{"formula": "AlGaMgO4", "sg": "R3m", "xc": "DFT-LDA", "calculated band gap [eV]": 2.91}
{"formula": "tin monoxide (SnO)", "sg": "Pmn21, no. 31", "case": "sheet, 3-layer-thick film", "xc": "HSEsol", "calculated band gap [eV]": 2.60, "experiment": "SnO (P4/nmm): optical gap 4.2 eV (nanostructure, 1 layer, electron energy-loss onset)"}
{"formula": "alpha-BiLi(110) slab", "case": "slab thickness = 4.7 Å", "xc": "GGA-PBEsol", "calculated band gap [eV]": 0.00, "experiment": "bulk BiLi (P4/mmm): band gap 0 eV (a metal, no gap)"}
{"formula": "Ga5AlP6 (gallium aluminum phosphide)", "sg": "Pm, no. 6", "xc": "revTPSS", "calculated band gap [eV]": 1.63}
{"formula": "Au-Ag compound Au2Ag", "sg": "P-3m1, no. 164", "xc": "r²SCAN", "calculated band gap [eV]": 0.00}
{"formula": "monoclinic GaInO3(100) slab", "case": "slab thickness = 19.0 Å", "xc": "DFT-LDA", "calculated band gap [eV]": 1.62, "experiment": "bulk GaInO3 (β-Ga2O3 type, C2/m): band gap 3.3 eV (approximate)"}
{"formula": "scandium oxide (Sc2O3)", "sg": "R-3, no. 148", "xc": "PW91", "calculated band gap [eV]": 4.17, "experiment": "Sc2O3 (Ia-3): band gap 5.7 eV"}
{"formula": "AlInGa6As8 (aluminum indium gallium arsenide)", "sg": "I-42m, no. 121", "xc": "HSE06@PBE", "calculated band gap [eV]": 1.45}